Calculated properties

[DFT-PBEsol] Heusler MgNi2In: K0 = 123 GPa
[DFT (r2SCAN)] hexagonal KLiBeH4 in P6_3: K0 = 23 GPa
[r2SCAN+U] cubic Ni2ZrO4 in Fd-3m: K0 = 180 GPa
[r2SCAN+U+rVV10] trigonal Mn2GeI6 in P-31m: K0 = 19 GPa
[DFT (r2SCAN)] tetragonal MgNbH4 in P4/mmm: K0 = 109 GPa
[DFT (r2SCAN)] monoclinic Cu2ZnGeTeS3 in Cm: K0 = 73 GPa
[DFT (r2SCAN)] monoclinic Mg2Cd2TeSe3 in C2: K0 = 47 GPa
[DFT (r2SCAN)] Nb2Fe3Ga in P63/mmc: K0 = 164 GPa
[DFT (r2SCAN)] NaMgSb in P4/nmm: K0 = 29 GPa
[DFT (r2SCAN)] SrAlSiN3 in P21: K0 = 172 GPa
[r2SCAN+rVV10] monoclinic AcBi3S6 in P2_1/m: K0 = 52 GPa
[DFT (r2SCAN)] orthorhombic DyThNi4 in Pmmm: K0 = 117 GPa
[DFT (r2SCAN)] MnFeAs in P-62m: K0 = 85 GPa
[DFT (r2SCAN)] hexagonal Sc6Te2Se in P-62m: K0 = 81 GPa
[DFT (r2SCAN)] antiperovskite Sr3SbN in Pm-3m: K0 = 50 GPa
[r2SCAN+U] orthorhombic RbBaMnO4 in Pnma: K0 = 54 GPa
[DFT (r2SCAN)] PbTi2O6 in C2/m: K0 = 160 GPa
[DFT (r2SCAN)] tetragonal TcNi in I4_1/amd: K0 = 284 GPa
[DFT (r2SCAN)] orthorhombic BaCaSi in Pnma: K0 = 33 GPa
[DFT (r2SCAN)] monoclinic Ag5V12O32 in Cm: K0 = 65 GPa
[r2SCAN+rVV10] orpiment (As2S3): K0 = 21 GPa; vs expt.: bulk modulus = 13.3 GPa (monoclinic alpha (orpiment), 300 K, high-pressure powder XRD)
[r2SCAN+U] monoclinic GaV3O8 in Cm: K0 = 149 GPa
[DFT (r2SCAN)] cubic Co2GaSn in Fm-3m: K0 = 159 GPa
[DFT (r2SCAN)] orthorhombic Ti3Co5 in Cmmm: K0 = 172 GPa
[DFT (r2SCAN)] Ta2TeS2 in P21/m: K0 = 76 GPa
[r2SCAN+U] orthorhombic Y3VO6 in Cmc2_1: K0 = 145 GPa
[DFT-PBEsol] orthorhombic FeCoSi in Pnma: K0 = 239 GPa
[DFT (r2SCAN)] monoclinic Hf6C5O in C2/m: K0 = 242 GPa
[DFT (r2SCAN)] Tl4SiS4 in Cc: K0 = 17 GPa
[DFT (r2SCAN)] monoclinic VP4 in C2/c: K0 = 83 GPa
[DFT-PBEsol] rhombohedral CaY2O in R-3m: K0 = 52 GPa
[DFT (r2SCAN)] Mg2Ti5C3 in R-3m: K0 = 116 GPa